crystal  symmetry  system  experimental value  theory  result
Co3FeSe4S4  No. 12  -  -  rVV10  softest optical mode frequency at q = 0 (negative if unstable) -95.41 cm⁻¹
MgHgPb2As4 (magnesium mercury lead arsenide)  No. 82  biaxial ε_∥ = +1%, (001) plane  -  MACE-MPA-0+D3(BJ) (machine-learned potential)  atomic volume 29.3 A^3/atom
Cu2GaAlO4 (copper gallium aluminum oxide)  No. 164  -  -  LDA+U  atomic volume 10.3 A^3/atom
wolframite indium orthotantalate  No. 13  biaxial ε_∥ = -0.5%, (001) plane  InTaO4 (wolframite, P2/c): a = 4.826, b = 5.775, c = 5.155 Å (powder XRD, on the paper's own axes)  HSE06  cell parameter a 4.816 Å; b lattice parameter 5.775 Å; unit cell dimension c 5.191 Å; ρ 8.280 g/cm^3; mean nearest-neighbour distance 1.960 Å; shortest O nearest-neighbour distance 1.888 Å